Computed values

hybrid DFT (HSE06) predicts that Ge1 Mg2 O4 (Cmc2₁) has a density of 4.701 g/cm³, a mean distance to the nearest neighbour of 1.921 Å, a lattice constant a of 2.854 Å, a lattice constant b of 9.587 Å, a lattice constant c of 9.565 Å and a mean distance from the Ge site to its 6 nearest neighbours of 1.914 Å. In the lab, Ge1 Mg2 O4 (olivine, Pnma) shows a density of 4.04 g/cm³.

DFT (r2SCAN) predicts that Ni3PtAg5 (Imm2) (spins ferromagnetic) has a density of states within about 0.4 eV of the Fermi level of 0.602 states/eV per atom, a spin polarisation near the Fermi level of -49.01 % and a largest spin moment on one atom of 0.690 μB.

DFT (r2SCAN) predicts that Ag1 Au5 Co1 (R3m) (FM state) has a formation energy of 0.06 eV per atom.

PET-OMat-S (machine-learned potential) gives Mg6 O2 Os1 S6 (I4/mmm) a shear modulus (Hill average) of 44.64 GPa, a Young's modulus (Hill average) of 111.1 GPa, an elastic constant C11 of 130.3 GPa, an elastic constant C12 of 41.13 GPa, an elastic constant C13 of 32.25 GPa and an elastic constant C33 of 184.4 GPa.

BEEF-vdW gives tetragonal tungsten bronze K₂LaNb₅O₁₅ (P4/mbm) a volume of 14.0 Å³ per atom.

hybrid DFT (HSE06) gives N1 O1 Ti10 (P1̄) a density of states within about 0.4 eV of the Fermi level of 0.458 states/eV per atom.

DFT (r2SCAN) gives cubic NpPd₃ a net magnetic moment of 0.00 μB per atom.

mTASK gives Bi1 Rh1 Se1 (P2₁3) (under 6 GPa) a median energy of the optical transitions of 2.628 eV.

GFN1-xTB (tight binding) predicts that Mo1 S1 Se3 W1 (P2₁/m) (under 0.5 GPa) (remark: doubtful: it relaxed to a cell whose proportions differ from the given one's by over 8%) has a computed smallest direct gap of 1.454 eV.

DFT (PBEsol) predicts that Cd1 Hg4 Mg1 S6 (Cm) (ε_[100] = +1.6%, uniaxial) has a mean electron effective mass of 0.05 electron masses.

DFT (PBEsol) predicts that Co2 Fe1 Ni4 Pd1 (P4̄m2) has a net magnetic moment of 1.12 μB per atom.

DFT (r2SCAN) gives a 2D slab of Am1 Br1 O1 (biaxially strained in plane by +1.5%) (remark: doubtful) a lowest optical phonon at the zone centre (negative if imaginary) of 59.47 cm⁻¹.

DFT (PBEsol) gives Co1 Ni8 Pd4 (C2/m) a lattice constant a of 8.081 Å, a lattice constant b of 3.611 Å, a lattice constant c of 10.54 Å, a density of 10.34 g/cm³, a mean distance to the nearest neighbour of 2.521 Å and a β of the conventional cell of 94.55 °.

DFT (PBEsol) predicts that V2Mn3CoSi2 (R3m) has a bulk modulus of 270 GPa.

HSE06+D3(BJ) gives C₄H₃BrN₂ (P2₁/c) a computed band gap of 4.58 eV.

hybrid DFT (HSE06) predicts that FePdSe4 (R-3) has a density of states within about 0.4 eV of the Fermi level of 0.379 states/eV per atom.

DFT (r2SCAN) predicts that W2Ir4CuNi (P4/nmm) (+1.5% biaxial strain in the (001) plane) has a lattice constant a of 3.950 Å, a lattice constant c of 14.45 Å, a density of 18.55 g/cm³, a mean distance to the nearest neighbour of 2.674 Å, a shortest distance from Ni to its first shell of neighbours of 2.672 Å and a longest distance from Ni to its first shell of neighbours of 2.793 Å.

DFT (PBEsol) predicts that Nb3MoAl2C2 (P3m1) (remark: without LO-TO splitting) has a highest zone-center phonon frequency of 658 cm⁻¹.

DFT (r2SCAN) gives Ag1 Au2 Pd4 (C2) (C2 ordering) a volume of 16.0 Å³ per atom.

DFT (PBEsol) predicts that As1 Co3 (Pm3̄n) has a density of states within about 0.2 eV of the Fermi level of 1.521 states/eV per atom, a spin polarisation near the Fermi level of -74.73 % and a largest spin moment on one atom of 1.394 μB.

MACE-MPA-0 (machine-learned potential) gives MnFeNi4Ga2 (P4/mmm) a bulk modulus of 160 GPa.

DFT (r2SCAN) predicts that Fe1 Lu1 Si1 (P4/nmm) has an elastic constant C33 of 161.5 GPa, an elastic constant C44 of 54.56 GPa, a Poisson's ratio (Hill average) of 0.246, a longitudinal speed of sound in a polycrystal of 4.953 km/s, a transverse speed of sound in a polycrystal of 2.875 km/s and an elastic Debye temperature of 373.2 K.

DFT (r2SCAN) gives Sb2 Te3 (R3̄c) a formation energy of -0.02 eV per atom. When Sb2 Te3 (rhombohedral, R-3m) is measured, the formation enthalpy is -56.5 kJ/mol (298 K).

rev-vdW-DF2 gives MoTi2SSe5 (P3m1) a formation energy of -0.97 eV per atom.

PET-OMat-S (machine-learned potential) predicts that ReHfSe4 (Cmmm) has a volume of 24.1 Å³ per atom.

MACE-MPA-0 (machine-learned potential) gives spinel MgTi₂O₄ a volume of 11.1 Å³ per atom.

mBEEF predicts that Ca4Sn3O10 (I4/mmm) has a hole mass (harmonic mean over directions) of 1.297 m_e.

HISS gives Ta2Pt2AlIn (P-4m2) (remark: doubtful) a mean electron effective mass of 0.47 electron masses.

PET-OMat-S (machine-learned potential) predicts that Co1 Rh7 (Fm3̄m) (remark: not the ground state) has a longitudinal speed of sound in a polycrystal of 5.859 km/s, a transverse speed of sound in a polycrystal of 3.393 km/s and an elastic Debye temperature of 468.1 K.

hybrid DFT (HSE06) predicts that zircon-type ScVO₄ (I4₁/amd) (ε_[001] = -3.6%, uniaxial) has a computed band gap of 4.38 eV. Experiment gives unstrained ScVO4 (I41/amd) an optical gap of 3.49 eV (77 K, lowest band of the luminescence excitation spectrum).

PET-OMat-S (machine-learned potential) gives C1 Co1 Ga1 Mo1 (P3̄m1) a volume of 12.0 Å³ per atom.

hybrid DFT (HSE06) gives Ba3Ga2Ge2 (Immm) (on the lattice of Ba3Al2Ge2) a computed band gap of 0.00 eV.